* hexagonal Sc2CS in P63/mmc: LDA DOS within ~0.4 eV of E_F 0.102 states/eV per atom
* monoclinic ordered Sn0.125Ge0.75Si0.125 in Cm: r2SCAN+SOC DOS within ~0.4 eV of E_F 0.044 states/eV per atom
* geikielite (MgTiO3) in R-3: PBEsol theoretical widest band gap in the vicinity of the Fermi level 3.634 eV, theoretical E_LUMO − E_HOMO 3.634 eV [experiment: band gap = 3.7 eV (298 K)]
* Hf2Ru in P4/mmm, (101) surface, 12.3 Å film: HSE06 electron work function 3.77 eV
* Al2SiO5 in Cmcm: MACE-MPA-0 (machine-learned potential) volume per atom 9.5 Å^3/atom [experiment: Al2SiO5 (P-1): volume = 9.17 Å³/atom (diffraction)]
* CaAuAgIn in F-43m, (110) surface, 9.8 Å film: SG4 electron work function 3.11 eV
* Np4As3P in Im-3m: r2SCAN (remark: doubtful: the cell and its end members may not have kept one structure) ΔH_mix relative to NpAs (Pm-3m) and NpP (Pm-3m) 9.045 meV per atom
* tetragonal La7Bi3N2 in I4/mmm, indium on the bismuth site (9-fold site), 1 of 6 replaced: HSE06 DOS within ~0.4 eV of E_F 0.592 states/eV per atom
* monoclinic RhCo3Ni2Al6 in C2/m, (001)-oriented surface, 6.1-Å-thick slab: PBEsol DOS within ~0.2 eV of E_F 0.572 states/eV per atom, highest spin moment of any atom 0.026 μ_B
* D0c Pt3Al, lithium on the aluminum site, 12.5% Li doping: r2SCAN+SOC DOS within ~0.4 eV of E_F 0.600 states/eV per atom
* tetragonal La2H5 in I41/amd, (110)-oriented surface, 3.9-Å-thick slab: LDA DOS within ~0.2 eV of E_F 0.205 states/eV per atom
* trigonal ordered Sc0.5Al0.5N in P3m1, (11-20)-oriented surface, 8.3-Å-thick slab: mBEEF (remark: doubtful: it includes the strain energy of another functional's geometry) surface formation energy 1.45 J/m²